{"compound": "TiNbAl2", "space_group": "P4/mmm", "method": "r²SCAN+rVV10", "remark": "doubtful", "Fermi velocity averaged over the Fermi surface [10⁵ m/s]": 4.119}
{"compound": "ordered GaP0.25As0.25Sb0.5", "space_group": "Pm", "system": "uniaxially strained by +2.4% along [100], zero transverse strain", "method": "r2SCAN", "calculated lowest direct bandgap [eV]": 0.328}
{"compound": "MnFe3Ni3Co", "space_group": "Pmm2", "system": "under an applied pressure of 3 GPa", "method": "MEAM (force field)", "V/N [Å³/atom]": 11}
{"compound": "tetragonal silicon(IV) sulfide", "system": "(001)-plane biaxial strain: +1.6%", "measured": "unstrained SiS2 (I-42d): volume = 21.34 Å³/atom (diffraction)", "method": "PET-OMAD-S (machine-learned potential)", "V/N [Å³/atom]": 22}
{"compound": "zinc-blende aluminum monophosphide", "system": "under an applied pressure of 1.5 GPa", "measured": "AlP (sphalerite, F-43m) at ambient pressure: electronic permittivity = 7.5 (derived from refractive index measurements); AlP (zincblende, F-43m) at ambient pressure: refractive index = 3 (300 K)", "method": "RPBE+D3", "mean high-frequency relative permittivity": 7.942, "directionally averaged long-wavelength refractive index": 2.818, "extraordinary minus ordinary refractive index": 0.000}
{"compound": "ordered In0.5Ga0.5Sb", "space_group": "P3m1", "system": "under an applied pressure of 6 GPa", "method": "PBEsol", "remark": "without LO-TO splitting", "highest phonon wavenumber at q = 0 (without LO–TO splitting) [cm-1]": 234}
{"compound": "Mn2FeCo", "space_group": "P4mm", "system": "(110)-plane biaxial strain: +0.75%", "method": "PW91", "mean density of states in a window of roughly ±0.2 eV centred on EF [states/eV per atom]": 0.935, "Fermi velocity averaged over the Fermi surface [10⁵ m/s]": 1.925, "spin polarization around the Fermi energy [%]": 55.34, "largest single-site spin moment (m_max) [Bohr magnetons]": 2.620}
{"compound": "Y2PN", "space_group": "P4/mmm", "method": "optB88-vdW", "bulk elastic modulus [GPa]": 109}
{"compound": "InPS4", "space_group": "I-4", "system": "(100)-plane biaxial strain: +0.75%", "measured": "unstrained InPS4 (tetragonal, I-4): c = 9 Å, density = 3.177 g/cm³ (calculated from X-ray cell)", "method": "r2SCAN", "lattice constant c [Å]": 9.114, "calculated density [g/cm^3]": 3.009, "⟨dNN⟩ [Å]": 2.125, "minimum first-shell distance around S [Å]": 2.049, "largest S–ligand distance in the first coordination shell [Å]": 2.051, "strain perpendicular to the (100) plane [%]": -0.502}
{"compound": "Fe6CoPt", "space_group": "Amm2", "method": "PET-OMat-S (machine-learned potential)", "remark": "without LO-TO splitting", "highest phonon wavenumber at q = 0 (without LO–TO splitting) [cm-1]": 287}
{"compound": "HfCoGa5", "space_group": "P4/mmm", "method": "PBE", "V/N [Å³/atom]": 16}
{"compound": "ordered NiGe0.5Si0.5", "space_group": "Pmc21", "system": "-2.4% uniaxial strain parallel to [100]", "method": "RPBE", "remark": "doubtful: it includes the strain energy of another functional's geometry", "elastic strain energy [meV/atom]": 2.262}
{"compound": "NaCl-type barium monosulfide", "measured": "bulk modulus = 55.1 GPa (high-pressure X-ray diffraction)", "method": "LDA", "bulk elastic modulus [GPa]": 52}
{"compound": "Cu2NiAg", "space_group": "R3m", "method": "PBE", "remark": "doubtful: it includes the strain energy of another functional's geometry", "ΔHf [eV/atom]": 0.2}
{"compound": "quartz (silicon(IV) oxide)", "space_group": "P3221", "system": "+3% uniaxial strain parallel to [0001]", "measured": "unstrained SiO2 (quartz, P3121): band gap = 9.0 eV (approximate)", "method": "PBE0@PBE", "calculated electronic band gap [eV]": 8.2}
{"compound": "lanthanum orthotantalate", "space_group": "P21/c", "method": "AM05", "directionally averaged hole effective mass (harmonic mean) [m_e]": 2.158}
{"compound": "molybdenum(IV) sulfide", "system": "nanosheet, uniaxial strain εyy = -0.8%, y in-plane and ⊥ shortest lattice vector", "method": "HSE06", "calculated lowest direct bandgap [eV]": 2.195}
{"compound": "Ir2Cu", "space_group": "I4/mcm", "system": "(001)-plane biaxial strain: -2%", "method": "PET-OMAD-S (machine-learned potential)", "elastic strain energy [meV/atom]": 13.20, "mean in-plane stress σ∥ (positive = tensile) [GPa]": -7.974}
{"compound": "SrAg2Hg", "space_group": "Cmcm", "system": "+2.4% uniaxial strain parallel to [001]", "method": "PBE", "remark": "doubtful", "elastic strain energy [meV/atom]": 1.268}
{"compound": "GaSc5N6", "space_group": "Amm2", "system": "-1.5% biaxial strain in the (001) plane, other dimensions held", "method": "r2SCAN", "⟨dNN⟩ [Å]": 2.078, "minimum first-shell distance around Sc [Å]": 2.052, "largest Sc–ligand distance in the first coordination shell [Å]": 2.215}
{"compound": "FeAu2SiS4", "system": "nanosheet", "method": "r2SCAN", "ionization potential (IP) [eV]": 5.2}
{"compound": "α-beryllium diiodide", "space_group": "Ibam", "system": "+0.8% uniaxial strain parallel to [001]", "measured": "unstrained BeI2 (Ibam): volume = 34.29 Å³/atom (diffraction)", "method": "MACE-MPA-0+D3(BJ) (machine-learned potential)", "V/N [Å³/atom]": 32}
{"compound": "MgCuSn2H6", "space_group": "Amm2", "method": "PBE", "calculated electronic band gap [eV]": 0.0}
{"compound": "ZrMoCN", "space_group": "P-3m1", "method": "PBEsol", "lattice parameter a [Å]": 3.024, "lattice constant c [Å]": 11.46, "calculated density [g/cm^3]": 7.801, "⟨dNN⟩ [Å]": 2.219, "minimum first-shell distance around Zr [Å]": 2.311, "largest Zr–ligand distance in the first coordination shell [Å]": 2.353}
{"compound": "rock-salt titanium(IV) carbide", "method": "PBEsol", "remark": "without LO-TO splitting", "highest phonon wavenumber at q = 0 (without LO–TO splitting) [cm-1]": 539}
{"compound": "Ga5AlAs5Sb", "space_group": "P3m1", "method": "HSE03", "calculated lowest direct bandgap [eV]": 0.311}
{"compound": "ordered Cd0.2Mg0.8S0.8Te0.2", "space_group": "R3m", "method": "PBE", "conduction-band effective mass [m_e]": 0.22}
{"compound": "Mg3Cd5O8", "space_group": "Pm", "method": "MACE-MPA-0 (machine-learned potential)", "lowest ω_opt(Γ) (< 0 if imaginary) [cm-1]": 52.65}
{"compound": "InYAlN3", "space_group": "P21", "method": "PBEsol", "lowest ω_opt(Γ) (< 0 if imaginary) [cm-1]": 114.4}
{"compound": "germanium disulphide", "space_group": "P42/mnm", "measured": "GeS2 (I-42d): volume = 22.88 Å³/atom (diffraction)", "method": "PET-OMat-S (machine-learned potential)", "V/N [Å³/atom]": 21}
{"compound": "Li2FeO2", "space_group": "P-3m1", "method": "vdW-DF", "mean density of states in a window of roughly ±0.2 eV centred on EF [states/eV per atom]": 0.382, "spin polarization around the Fermi energy [%]": -100, "largest single-site spin moment (m_max) [Bohr magnetons]": 3.594}
{"compound": "W3TeO12", "space_group": "Amm2", "method": "PBEsol", "ΔHf [eV/atom]": -1.9}